Calculated properties

Task: estimate the DFT-HSE06 result for monoclinic O3W (P21/c, monoclinic) (remark: doubtful: the cells may differ in a second way, such as a distortion that only some of them made, so their differences needn't come from the stated change; without LO-TO splitting).
Answer: highest Γ-point phonon frequency 1115 cm-1

Task: estimate the MACE-MPA-0 (machine-learned potential) result for ZrTiPd2Cu2In2 (P-4m2) (remark: without LO-TO splitting).
Answer: highest Γ-point phonon frequency 199 cm-1

Task: estimate the DFT-HSE06 result for SrPtO3 (Imma) (+2% biaxial strain in the (100) plane, other dimensions held) (remark: without LO-TO splitting).
Answer: highest Γ-point phonon frequency 658 cm-1

Task: estimate the DFT-r2SCAN result for In2Al3GaAs4P2 (Cm) (at 4 GPa) (remark: without LO-TO splitting).
Answer: highest Γ-point phonon frequency 413 cm-1

Task: estimate the PET-OMat-S (machine-learned potential) result for PtRh5 (P-62m, hexagonal) (remark: without LO-TO splitting).
Answer: highest Γ-point phonon frequency 231 cm-1

Task: estimate the HSEsol result for SrMgAg2Si2 (P-3m1) (remark: without LO-TO splitting).
Answer: highest Γ-point phonon frequency 267 cm-1

Task: estimate the DFT-r2SCAN result for InZr3 (Pm-3n, cubic) (remark: without LO-TO splitting).
Answer: highest Γ-point phonon frequency 244 cm-1

Q: What does DFT-r2SCAN give for ordered In0.8Al0.2P0.2Sb0.8 (R3m, rhombohedral) (remark: without LO-TO splitting)?
A: The highest Γ-point phonon frequency is 317 cm-1.

Q: What does DFT-HSE06 give for Lu3Ni2Au (P4/mmm) (remark: without LO-TO splitting)?
A: The highest Γ-point phonon frequency is 140 cm-1.

Task: estimate the DFT-r2SCAN result for Be2Cd3STe4 (Imm2, orthorhombic) (P = 2 GPa) (remark: without LO-TO splitting).
Answer: highest Γ-point phonon frequency 541 cm-1

Task: estimate the DFT-r2SCAN result for BiInS4 (P2/c, monoclinic) (remark: without LO-TO splitting).
Answer: highest Γ-point phonon frequency 459 cm-1

In the lab, O2S (Aea2) at ambient pressure shows a highest zone-centre phonon of 1322 cm⁻¹ (infrared absorption).
Q: What does rVV10 give for O2S (P212121, orthorhombic) (P = 8 GPa) (remark: without LO-TO splitting)?
A: The highest Γ-point phonon frequency is 1221 cm-1.

Q: What does DFT-PBEsol give for GeNiPd (P4/nmm, tetragonal) ((110)-plane biaxial strain: +1.5%) (remark: without LO-TO splitting)?
A: The highest Γ-point phonon frequency is 301 cm-1.

Q: What does DFT-HSE06 give for BCo (Cmcm, orthorhombic) (remark: without LO-TO splitting)?
A: The highest Γ-point phonon frequency is 727 cm-1.

Task: estimate the DFT-HSE06 result for EuSi2 (P6/mmm, hexagonal) (remark: not the ground state; doubtful: it relaxed to a cell whose proportions differ from the given one's by over 8%; without LO-TO splitting).
Answer: highest Γ-point phonon frequency 450 cm-1

Q: What does DFT-HSE06 give for Cu2ScSn3 (P6/mmm, hexagonal) (with the lattice vectors of ScCu2Al3) (remark: without LO-TO splitting)?
A: The highest Γ-point phonon frequency is 402 cm-1.

When GaTe (C2/m) is measured, the highest zone-centre phonon is 280 cm⁻¹ (monoclinic layered, 300 K, Raman spectroscopy).
Task: estimate the PET-MAD-S 1.6+D3(BJ) (machine-learned potential) result for α-GaTe (remark: without LO-TO splitting).
Answer: highest Γ-point phonon frequency 294 cm-1

Q: What does DFT-HSE06 give for B19 MoRh (Pmma, orthorhombic) (remark: without LO-TO splitting)?
A: The highest Γ-point phonon frequency is 226 cm-1.

Task: estimate the DFT-PBEsol result for CdCu2S4Si (Pmn21, orthorhombic) (P = 7.5 GPa) (remark: without LO-TO splitting).
Answer: highest Γ-point phonon frequency 559 cm-1

Task: estimate the DFT-HSE06 result for Bi2O6PbSn (R3, rhombohedral) (remark: without LO-TO splitting).
Answer: highest Γ-point phonon frequency 592 cm-1

Task: estimate the DFT-r2SCAN result for BeGeN2 (I-42d) (remark: without LO-TO splitting).
Answer: highest Γ-point phonon frequency 782 cm-1

Q: What does DFT-r2SCAN give for NiPdZn2As2 (P-4m2) (+1.5% uniaxial strain along [100], other dimensions held) (remark: without LO-TO splitting)?
A: The highest Γ-point phonon frequency is 226 cm-1.

Task: estimate the DFT-r2SCAN result for B2 AlCo (Pm-3m, cubic) ([001], [110] shear strain component = +4.5%) (remark: without LO-TO splitting).
Answer: highest Γ-point phonon frequency 382 cm-1

Q: What does DFT-PBEsol give for BaCa2As2 (P-3m1) (remark: without LO-TO splitting)?
A: The highest Γ-point phonon frequency is 205 cm-1.

Q: What does DFT-PBEsol give for MoSi2-type Ti2Pd (I4/mmm) (remark: without LO-TO splitting)?
A: The highest Γ-point phonon frequency is 315 cm-1.

Q: What does DFT-PBEsol give for CaNi4O8 (R-3m, rhombohedral) (remark: without LO-TO splitting)?
A: The highest Γ-point phonon frequency is 608 cm-1.

Q: What does DFT-PBEsol give for BSi2Ta6 (P-62m, hexagonal) (remark: without LO-TO splitting)?
A: The highest Γ-point phonon frequency is 608 cm-1.

Q: What does PET-MAD-S 1.6+D3(BJ) (machine-learned potential) give for ordered In0.5Al0.5P0.25As0.75 (P-4m2, tetragonal) (remark: without LO-TO splitting)?
A: The highest Γ-point phonon frequency is 382 cm-1.

Q: What does DFT-PBEsol give for CSi3Sn2 (Imm2, orthorhombic) ((100)-plane biaxial strain: +0.75%) (remark: without LO-TO splitting)?
A: The highest Γ-point phonon frequency is 506 cm-1.

As measured, InO4V (Cmcm) has a highest zone-centre phonon of 918 cm⁻¹ (Raman).
Task: estimate the DFT-r2SCAN result for InO4V (Cmcm, orthorhombic) (remark: without LO-TO splitting).
Answer: highest Γ-point phonon frequency 943 cm-1

Task: estimate the DFT-PBEsol result for I5K2P (I4mm, tetragonal) (remark: without LO-TO splitting).
Answer: highest Γ-point phonon frequency 334 cm-1

Task: estimate the rigid-ion Morse (force field) result for ordered Sn0.5Si0.5O2 (Pnc2, orthorhombic) (remark: without LO-TO splitting).
Answer: highest Γ-point phonon frequency 957 cm-1